Calculated properties

| compound | symmetry | system | functional | remark | result | measured |
|---|---|---|---|---|---|---|
| In3Al2GaN6 | Cm | neutral Al vacancy, 36-atom cell | PBEsol | - | mean outward relaxation of the nearest neighbours around the defect 0.361 Å; largest displacement magnitude among host-lattice atoms 0.406 Å | - |
| ordered Sn0.5Ge0.5STe0.5Se0.5 | - | sheet | rev-vdW-DF2 | doubtful | E_vac − EF 5.7 eV | - |
| (110) ordered PbS0.5Se0.5 surface | P4/mmm, tetragonal | 9.2 Å thick layer | PBE | - | VBM depth below vacuum 4.4 eV | - |
| ordered In0.25Ga0.75N | P3m1, trigonal | - | PBEsol | - | a 3.263 Å; c-axis length 10.71 Å; density ρ 6.388 g/cm^3; average distance from each atom to its closest neighbor 1.961 Å; mean In–neighbor distance (4 nearest neighbors) 2.102 Å | - |
| AlSb | - | (110) film, around 8 angstroms thick, outermost antimony swapped out for arsenic | PBEsol | - | E_vac − EF 4.9 eV | - |
| 1T-SnSe2 | - | In on the Sn site (InSn), substituted fraction x = 1/9 | PBE+D3(BJ) | doubtful | net spin magnetic moment per cell 0.499 Bohr magnetons; largest local spin magnetic moment μ_spin 0.058 Bohr magnetons | - |
| (010) LiC surface | Immm, orthorhombic | 21.7 Å thick layer | r2SCAN | - | E_vac − E_CBM 3.4 eV | - |
| Au | - | (111) film, around 9 angstroms thick, outermost gold swapped out for indium | PBE | - | calculated band gap 0.0 eV | - |
| WS2 | P63/mmc | sheet, 1 layer | HSE03 | - | calculated band gap 2.3 eV | WS2 (monolayer, P63/mmc): optical gap 2.01 eV (monolayer, 295 K, photoluminescence) |
| (11-20) Cd2ZnS3 surface | P3m1, trigonal | 6.1 Å thick layer | HSE06+D3(BJ) | - | VBM depth below vacuum 6.6 eV | - |
| orthorhombic ZnGeN2 | Pna21 | (100) surface, 5.4 Å film | HSE06@PBE | - | E_vac − E_CBM 3.8 eV | - |
| ordered W0.5Mo0.5O3 | P4cc, tetragonal | Ta on the W site (TaW), substituted fraction x = 1/4 | PBEsol | - | a 5.330 Å; c-axis length 7.920 Å; average distance from the impurity site to the 5 nearest atoms 1.932 Å; relative variation of the volume per atom 4.386 % | - |
| ThRhGa | P31m, trigonal | neutral Th on the Rh site (ThRh) (next to 6 Ga and 3 Th), pure-element reservoirs, 27-atom supercell | r2SCAN | - | E_form 4.1 eV | - |
| (11-20) ordered K2Se0.5Te0.5 surface | R-3m, rhombohedral | 5.6 Å thick layer | PBEsol+D3(BJ) | - | E_vac − E_CBM 1.7 eV | - |
| InGaAlAs3 | Cm, monoclinic | Pb on the Ga site (PbGa) (site 2 of 2), substituted fraction x = 1/6 | LDA | - | a 15.18 Å; cell parameter along the b axis 4.099 Å; c-axis length 9.749 Å; average distance from the impurity site to the 4 nearest atoms 2.719 Å; relative variation of the volume per atom 2.440 % | - |
| (001) Cr surface | Im-3m, cubic | 10.0 Å thick layer | PBE | doubtful | surface energy γ 3.7 J/m^2 | Cr (Im-3m): mean surface energy 2.3 J/m² (at the melting point) |
| RuIr | P4/mmm | - | PBEsol | - | density of states within about 0.2 eV of the Fermi energy 0.889 states/eV per atom; average band velocity magnitude at EF 7.076 10⁵ m/s | - |
| In3Se2S | Cm, monoclinic | sheet, 1-layer | PBE0@PBE | - | calculated band gap 3.1 eV | - |
| CdCl2-type NiCl2 | R-3m | - | LDA+U | - | largest local spin magnetic moment μ_spin 1.657 Bohr magnetons | ordered moment 2.11 μB (for Ni) |
| LiTa2S4 | P-3m1, trigonal | - | LDA (VWN) | - | density of states within about 0.2 eV of the Fermi energy 0.391 states/eV per atom | - |
| (10-10) 2H-AlP surface | - | 13.4 Å thick layer | r2SCAN+D3(BJ) | - | E_vac − E_CBM 3.8 eV | - |
| (010) HfTa2NbC4 surface | C2/m, monoclinic | 6.3 Å thick layer | PBEsol | - | E_vac − EF 4.1 eV | - |
| Ge2SnN4 | Pm, monoclinic | - | optB88-vdW | - | CBM effective mass 0.19 m_0 | - |
| (001) NaBiO2 surface | C2/c, monoclinic | 9.6 Å thick layer | PBE | - | average distance from each atom to its closest neighbor 2.185 Å; distance between the top and bottom atomic planes of the slab 7.411 Å; shortest interatomic distance 2.048 Å | - |
| GeSSe | P3m1 | Sb substituting for Se, 1 in 9 | PBE+D3 | doubtful: it includes the strain energy of another functional's geometry | substitutional energy -0.2 eV | - |
| WCo2Ni2Si7 | R3m, rhombohedral | Ga on the Si site (GaSi) (next to 1 Co, 3 Ni, 3 Si and 3 W), 14.3% Ga substitution | r2SCAN | - | density of states within about 0.4 eV of the Fermi energy 0.240 states/eV per atom | - |
| Sc2GaAlO6 | R3 | neutral Al-on-Sc antisite (site 1 of 2), 40-atom cell, from the pure elements | PET-OMat-S (machine-learned potential) | - | E_form 1.6 eV | - |
| (100) TiPtSi2 surface | Pmn2_1, orthorhombic | 7.1 Å thick layer | LDA | - | E_vac − EF 4.1 eV | - |
| Ga2In3As5 | Cm | - | r2SCAN | - | a 7.269 Å; cell parameter along the b axis 4.198 Å; c-axis length 17.34 Å | - |
| (110) Ni2Si surface | Fm-3m, cubic | 9.4 Å thick layer | PBEsol | - | density of states within about 0.2 eV of the Fermi energy 0.528 states/eV per atom | - |
| (100) Mn2FeSn surface | Ama2, orthorhombic | 6.4 Å thick layer | MACE-MPA-0 (machine-learned potential) | - | surface energy γ 1.3 J/m^2 | - |
| M'-YTaO4 | - | - | PBEsol | - | V/N 12 Å3/atom | volume 12.22 Å³/atom (diffraction) |